DFT results

At the DFT-LDA level, the Pt7Pd2 (0001) surface (space group P-31m, #162) (6.8 Å film) shows an electron work function of 6.15 eV.

According to hybrid DFT (HSE06), a neutral lanthanum monovacancy in LaNbO4 (lanthanum niobate) (space group P2/c, #13) (24-atom cell) (remark: doubtful) has a calculated largest energy gap near the Fermi level of 2.069 eV. In the lab, undoped LaNbO4 (monoclinic fergusonite, C2/c) shows a band gap of 4.35 eV (powder, UV-vis diffuse reflectance).

According to DFT (r2SCAN), a slab cut parallel to the (10-11) plane of Nb6Ni7 (about 8 Å thick, with Ta for the outermost Nb) has a calculated band-gap energy of 0.00 eV.

According to PET-OMat-S (machine-learned potential), the Hf2Au8Zn (010) surface (space group Immm, #71) (9.8 Å film) (remark: doubtful: the cells may differ in a second way, such as a distortion that only some of them made, so their differences needn't come from the stated change) has a surface energy γ of 1.05 J m⁻².